{"compound": "B1 ZnO", "measured": "ZnO (phase not stated): band gap = 3.37 eV (bulk literature value)", "method": "TPSS", "calculated band gap [eV]": 0.85}
{"compound": "monoclinic HfS2", "space_group": "P21/c", "measured": "HfS2 (P-3m1): band gap = 1.96 eV (n-type)", "method": "HSE06@PBE", "calculated band gap [eV]": 1.67}
{"compound": "tetragonal TiTaAl2", "space_group": "I4/mmm", "method": "r²SCAN", "calculated band gap [eV]": 0.00}
{"compound": "zinc-blende BeSe", "space_group": "F-43m", "system": "at 12 GPa", "measured": "BeSe (F-43m) at ambient pressure: band gap = 4.0 eV", "method": "HSE06+D3(BJ)", "calculated band gap [eV]": 3.17}
{"compound": "half-Heusler HfPtGe", "method": "GW (G0W0@PBE)", "calculated band gap [eV]": 1.48}
{"compound": "defect chalcopyrite HgAl2S4", "method": "LDA", "calculated band gap [eV]": 2.13}
{"compound": "tetragonal ordered Mg0.5Zn0.5O", "space_group": "P4/mmm", "system": "+0.8% isotropic strain within the (110) plane", "measured": "Mg0.5Zn0.5O (alloy, P63mc): band gap = 4.5 eV (film)", "method": "GW (G0W0@PBE)", "calculated band gap [eV]": 3.29}
{"compound": "CaZn2As2", "space_group": "P-3m1", "method": "GW (G0W0@PBE)", "calculated band gap [eV]": 1.08}
{"compound": "cubic SrF2", "space_group": "Fm-3m", "method": "GW (G0W0@PBEsol)", "calculated band gap [eV]": 10.24}
{"compound": "orthorhombic InI", "space_group": "Cmcm", "method": "GGA-PBEsol", "calculated band gap [eV]": 0.87}
{"compound": "trigonal In2AlN3", "space_group": "P3m1", "system": "lattice parameters set to Ga2AlN3 values", "method": "HSE06+D3(BJ)", "calculated band gap [eV]": 2.01}
{"compound": "antifluorite Li2S", "space_group": "Fm-3m", "method": "revPBE", "calculated band gap [eV]": 3.50}